Within GGA-PBEsol, HfZrSi2C4 in No. 156 ((0001) in-plane biaxial strain of +4.5%, no out-of-plane cell relaxation) is found to have an onset of strong absorption (10 per μm) of 1.126 eV, a reflectance at 589 nm of 32.71 %, a refractive index at 589 nm of 3.522, an extinction coefficient at 589 nm of 0.700, a refractive index at 193 nm of 1.873 and an extinction coefficient at 193 nm of 2.550.
Ba3Cu6SiGe2 in No. 15 was studied in r²SCAN, where its volume equals 21.8 Å³ per atom.
HfRh2P2 in P-3m1 (on the lattice of HfCo2P2) was studied in rMS-RPBEl, where its calculated band gap equals 0.00 eV.
Ti4SnSiN2 in No. 187 was studied in RPA@r2SCAN, where its formation energy equals -1.13 eV per atom.
Nb4Ag3 in No. 191 was studied in r2SCAN+D3(BJ)-ATM, where its volume equals 17.5 Å³ per atom.
CoPtPdNi5 in P4/mmm was studied in DFT-LDA, where its volume equals 11.3 Å³ per atom.
SrZn5P4 in No. 164 was studied in r²SCAN, where its volume equals 18.5 Å³ per atom.
TiMnTe4 in C2/m (-1.6% biaxial strain in the (100) plane) was studied in r2SCAN+rVV10, where its density of states within about 0.2 eV of the Fermi level equals 0.410 states/eV per atom, its spin polarisation near the Fermi level equals 56.86 %, its largest spin moment on one atom equals 3.666 μB, its energy relative to the unstrained cell equals 2.719 meV/atom and its mean in-plane stress, positive in tension equals -0.970 GPa.
Mn2Rh3Sb in No. 164 (-3% (0001) biaxial strain) was studied in GGA-PBEsol, where its mean in-plane stress, positive in tension equals -11.26 GPa.
Within HSE, MnGa2SbO8 in No. 65 (at 20 GPa) (remark: doubtful) is found to have a calculated band gap of 0.31 eV.
HfZr2S5Te in P1 (+1% biaxial strain in the (001) plane) was studied in HSE06+D3 (remark: doubtful), where its electron effective mass equals 0.65 electron masses.
SrB2PtO6 in R-3 was studied in GGA-PBEsol, where its volume equals 11.5 Å³ per atom.
NaMoIn2F6 in No. 139 was studied in HSE, where its magnetic moment equals 0.30 μB per atom.
Within r²SCAN, FeCuAl in No. 129 (parallel spins) is found to have a largest spin moment on one atom of 2.410 μB.
Within r²SCAN, Cd7S5SeTe in No. 160 is found to have a lattice constant a of 3.937 Å, a lattice constant c of 68.11 Å, a density of 6.287 g/cm³ and a mean distance to the nearest neighbour of 2.764 Å.
Within PET-MAD-S 1.6+D3(BJ) (machine-learned potential), MgZn2HgSe4 in No. 82 (remark: without LO-TO splitting) is found to have a highest zone-center phonon of 292 cm⁻¹.
Within GGA-PBEsol, EuHCl in No. 129 (uniaxially strained by +1% along [110], zero transverse strain) is found to have a magnetic moment of 2.33 μB per atom.
CsBiSSe in No. 160 (+0.8% (0001) biaxial strain) was studied in DD-r2SCANH, where its calculated band gap equals 1.94 eV.
Within r2SCAN+D3(BJ)-ATM, Pd4Cu3Sn2 in No. 12 (+1% (100) biaxial strain) is found to have a density of states within about 0.2 eV of the Fermi level of 0.270 states/eV per atom, an energy relative to the unstrained cell of 2.256 meV/atom and a mean in-plane stress, positive in tension of 2.530 GPa.
Within GGA-PBEsol, SrPd5Ge2 in No. 71 is found to have a calculated band gap of 0.00 eV.
Within BLYP, Lu3InC in No. 221 is found to have a density of states within about 0.2 eV of the Fermi level of 0.144 states/eV per atom.
CO2 phase III (at 4 GPa) was studied in HSE06+D3, where its volume equals 11.8 Å³ per atom. Experimentally, CO2 (Pa-3) at ambient pressure has a volume of 14.82 Å³/atom (150 K, diffraction).
InAl3P3Sb in No. 25 (+2% [001] uniaxial strain) was studied in DFT-LDA, where its calculated smallest direct gap equals 0.821 eV.
Within MACE-MPA-0 (machine-learned potential), pyrite-type PdSe2 (+1% [010] uniaxial strain) is found to have a volume of 20.5 Å³ per atom. Experimentally, unstrained PdSe2 (Pbca) has a volume of 21.20 Å³/atom (diffraction).
C16H8N2 in No. 2 (at 2 GPa) was studied in HSE06+D3, where its longest distance from N to its first shell of neighbours equals 1.156 Å and its change in volume equals -11.78 %.
Within MACE-MPA-0 (machine-learned potential), VW2Si6 in No. 71 (-0.8% [100] uniaxial strain) is found to have a volume of 13.3 Å³ per atom.
MoCo2NiSi5 in Cm was studied in r²SCAN, where its lattice constant a equals 12.73 Å, its lattice constant b equals 3.802 Å, its lattice constant c equals 5.414 Å, its density equals 5.779 g/cm³, its mean distance to the nearest neighbour equals 2.314 Å and its β of the conventional cell equals 115.2 °.
Within GGA-PBEsol, MgY2Se4 in No. 39 is found to have an energy relative to the I-4 order of 9.397 meV/atom.
Within r²SCAN, PtPdPb4 in No. 123 is found to have a density of 12.20 g/cm³, a mean distance to the nearest neighbour of 2.923 Å, a lattice constant a of 4.779 Å, a lattice constant c of 6.739 Å and a mean distance from the Pb site to its 4 nearest neighbours of 2.924 Å.
Within GGA-PBEsol, Na2LaYS4 in No. 10 (remark: doubtful) is found to have an electron effective mass of 0.57 electron masses.
Within HSE, GaAlPAs in No. 25 is found to have a calculated smallest direct gap of 2.174 eV.
Within r²SCAN, KYbBr3 in No. 221 (+0.75% (111) biaxial strain) (remark: 4f levels left out) is found to have an energy relative to the unstrained cell of 0.390 meV/atom and a mean in-plane stress, positive in tension of 0.253 GPa.